We ran PET-MAD-S 1.6 (machine-learned potential) on YScAu2Pb2 in P3m1 and found that its E_form is -0.64 eV per atom.
We ran GGA-PBEsol on LuCuO2 in R-3m and found that its E_form is -2.37 eV per atom.
We ran PET-OMat-S (machine-learned potential) on FeRh4AuGa2 in P4/mmm (remark: doubtful: it relaxed to a cell whose proportions differ from the given one's by over 8%) and found that its E_form is -0.32 eV per atom.
We ran PET-OMat-S (machine-learned potential) on AgCu4In3 in P3m1 and found that its average volume per atom is 17.7 Å^3/atom.
We ran PET-OMat-S (machine-learned potential) on Sr3Rh7Cu2 in R-3m (remark: without LO-TO splitting) and found that its highest phonon wavenumber at q = 0 (without LO–TO splitting) is 252 cm^-1.
We ran HSE on Pd3S in Cmcm (ε_biax = +1% in the (010) plane) and found that its DOS within ~0.2 eV of EF is 0.202 states/eV per atom.
We ran GGA-PBEsol on SrFe2Se6 in P-31m (at a pressure of 0.5 GPa) (remark: doubtful: the cell's symmetry or starting geometry may have kept it from a lower structure) and found that its lattice parameter along the a axis is 6.484 Å, its lattice parameter c is 5.518 Å, its mass per unit volume is 5.564 g cm⁻³, its average nearest-neighbor distance is 2.433 Å, its min. Fe–1NN distance is 2.346 Å and its maximum first-shell Fe–neighbour separation r_max is 2.346 Å.
We ran HSE on TaNiGa in Cmcm (-2% biaxial strain in the (010) plane) and found that its computed energy band gap is 0.00 eV.
When PbMg2SeTe2 in Cm is calculated with GGA-PBEsol, the E_form is -0.67 eV per atom.
When Nb11W in Immm (at a pressure of 5 GPa) is calculated with HSE, the average volume per atom is 17.2 Å^3/atom.
When ordered Cd0.5Zn0.5S0.25Se0.75 in R3m is calculated with Stillinger-Weber (force field), the lowest ω_opt(Γ) (< 0 if imaginary) is 53.00 cm^-1.
When GeSe in P63/mmc (+1.2% biaxial strain in the (10-10) plane) is calculated with HSE, the average volume per atom is 22.8 Å^3/atom. In experiments on unstrained GeSe (Pnma), the volume is 22.91 Å³/atom (diffraction).
We ran r²SCAN on BaIn4As2 in C2/m and found that its average nearest-neighbor distance at the 5-coordinate As site is 2.883 Å.
We ran AM05 on NbRh2Co in Ama2 and found that its computed energy band gap is 0.00 eV.
When Ca2CrO3Br in P4/nmm is calculated with r2SCAN+D3(BJ) (remark: not the ground state), the mass per unit volume is 4.084 g cm⁻³, the average nearest-neighbor distance is 2.173 Å, the lattice parameter along the a axis is 3.831 Å, the lattice parameter c is 14.41 Å and the average nearest-neighbor distance at the 5-coordinate Cr site is 1.919 Å.
We ran r2SCAN+D3(BJ) on ordered HfS0.5Te1.5 in C2/m (ε_biax = +1% in the (100) plane) and found that its average volume per atom is 30.6 Å^3/atom.
When SrMg6Al2 in P4/mmm (+1.5% (001) biaxial strain, out-of-plane dimension fixed) is calculated with vdW-DF-cx, the strain-induced change in total energy is 2.710 meV atom⁻¹ and the ⟨σ∥⟩ (tension positive) is 1.157 GPa.
When Hf2Ti2NbN5 in R-3m (+2.4% biaxial strain in the (0001) plane, other dimensions held) is calculated with GGA-PBEsol, the DOS within ~0.2 eV of EF is 0.378 states/eV per atom, the strain-induced change in total energy is 23.44 meV atom⁻¹ and the ⟨σ∥⟩ (tension positive) is 14.20 GPa.
We ran r²SCAN on Sr2ScIn3O8 in R-3m and found that its computed energy band gap is 2.62 eV.
We ran GGA-PBEsol on Fe6Co in R-3m (at a pressure of 3 GPa) and found that its DOS within ~0.2 eV of EF is 0.852 states/eV per atom, its spin polarization around the Fermi energy is 34.48 %, its maximum spin magnetic moment on a single atom is 2.415 μ_B, its E_MAE (easy axis > 0) is 0.004 meV atom⁻¹, its K_MCA (> 0 for an easy axis) is 0.052 MJ/m³ and its orbital magnetic moment μL of the most magnetic species is 0.046 μ_B.
We ran HSE on zircon-type LuVO4 in I41/amd (+1.5% biaxial strain in the (001) plane) and found that its relative change in the (001) interplanar spacing is -0.786 %.
When Ca2SnTe3 in P-3m1 is calculated with r²SCAN, the hole effective mass (harmonic mean over directions) is 0.344 m_e, the modulus of rigidity (Hill average) is 25.67 GPa, the polycrystalline Young's modulus (Hill) is 63.70 GPa, the elastic stiffness c11 is 71.92 GPa and the elastic stiffness c12 is 20.34 GPa.
We ran HSE on MgAg2SnSe4 in I-42m (-1.5% biaxial strain in the (110) plane) and found that its relative change in the (110) interplanar spacing is 1.469 %.
When Hf3FeCo2 in P-3m1 is calculated with MACE-MPA-0 (machine-learned potential), the B0 is 142 GPa.
When CuNb in Pm-3m is calculated with GGA-PBEsol, the DOS within ~0.2 eV of EF is 0.660 states/eV per atom and the mean Fermi velocity ⟨vF⟩ is 4.173 10⁵ m/s.
We ran GGA-PBEsol on Nb3VSe8 in P-6m2 (remark: doubtful: it includes the strain energy of another functional's geometry) and found that its E_form is -0.83 eV per atom.
We ran DFT-LDA on CrCo2PdN in P4/mmm (remark: doubtful) and found that its E_form is -0.20 eV per atom.
When zinc telluride (ZnTe) in P6_422 (ε_biax = -1.2% in the (11-20) plane) is calculated with GGA-PBEsol, the average electron effective mass is 0.06 m_e. In experiments on unstrained ZnTe (F-43m), the electron mass is 0.124 m_e.
We ran HSE06+D3(BJ) on C4H4N8O2 in P21/c (at 4.5 GPa) and found that its computed minimum direct energy gap is 3.419 eV.
We ran r2SCAN+D3(BJ) on VMo3SSe7 in Pm and found that its mass per unit volume is 6.406 g cm⁻³, its average nearest-neighbor distance is 2.472 Å, its lattice parameter along the a axis is 5.698 Å, its unit-cell edge length b is 3.287 Å, its lattice parameter c is 12.78 Å and its conventional unit cell angle β is 90.27 deg.
When Pb3MoO6 in C2/m (-3% (001) biaxial strain, out-of-plane dimension fixed) is calculated with HSE12s, the computed minimum direct energy gap is 1.945 eV and the median energy of optical excitations is 5.640 eV.
We ran r²SCAN on high-pressure clinoenstatite (magnesium metasilicate) in C2/c (ε_biax = -1% in the (100) plane) and found that its median energy of optical excitations is 13.81 eV, its strain-induced change in total energy is 2.004 meV atom⁻¹ and its ⟨σ∥⟩ (tension positive) is -2.836 GPa.